DFT-PBEsol predicts that Ir has a volume per atom of 14.0 Å^3/atom. As measured, it has a volume of 14.15 Å³/atom (diffraction).
DFT-PBEsol predicts that cubic BN (space group F-43m, no. 216) has a volume per atom of 5.9 Å^3/atom. In experiments on it, the volume is 5.91 Å³/atom (diffraction).
PET-OMat-S (machine-learned potential) gives beta-LiAl (space group Fd-3m, no. 227) a volume per atom of 15.9 Å^3/atom.
PET-MAD-S 1.6+D3(BJ) (machine-learned potential) gives cubic Ca3PCl3 (-3% isotropic strain within the (001) plane) a volume per atom of 24.4 Å^3/atom. Measurements on unstrained Ca3PCl3 (Pm-3m) find a volume of 26.22 Å³/atom (diffraction).
DFT-PBEsol predicts that hcp Ag (space group P63/mmc) has a volume per atom of 16.7 Å^3/atom. Experimentally, it has a volume of 17.81 Å³/atom (diffraction).
MACE-MPA-0 (machine-learned potential) predicts that B2 W0.5Mo0.5 has a volume per atom of 15.8 Å^3/atom.
PBE+D3(BJ) gives Na2O (space group Fm-3m) (at 10 GPa) a volume per atom of 12.0 Å^3/atom. As measured, Na2O (Fm-3m) at ambient pressure has a volume of 14.25 Å³/atom (diffraction).
DFT-PBEsol predicts that 3C-SiC (space group F-43m, no. 216) (+1.2% axial strain in the [110] direction) has a volume per atom of 10.5 Å^3/atom. When unstrained SiC (F-43m) is measured, the volume is 10.35 Å³/atom (diffraction).
optB88-vdW predicts that tetragonal Ta2ZrC3 (space group I4/mmm, no. 139) has a volume per atom of 11.8 Å^3/atom.
PBE+D3(BJ) predicts that tetragonal BGaP2 (space group P-4m2, no. 115) has a volume per atom of 15.7 Å^3/atom.
DFT-PBEsol gives cubic YSc3Ni4Bi4 (space group P-43m, no. 215) a volume per atom of 20.1 Å^3/atom.
r2SCAN+SOC predicts that cubic TiTaCu2 (space group Fm-3m, no. 225) has a volume per atom of 14.5 Å^3/atom.
DFT-PBEsol predicts that ScInN2 (space group P4/mmm) (-1% biaxial strain in the (001) plane) has a volume per atom of 11.7 Å^3/atom.
DFT-PBEsol predicts that antifluorite K2S has a volume per atom of 32.6 Å^3/atom. When K2S (Fm-3m) is measured, the volume is 33.65 Å³/atom (diffraction).
optB88-vdW predicts that tetragonal IrCuAl2 (space group P4/mmm, no. 123) has a volume per atom of 13.5 Å^3/atom.
DFT-PBEsol predicts that cubic ordered Zn0.75Cd0.25Te (space group P-43m, no. 215) has a volume per atom of 29.4 Å^3/atom.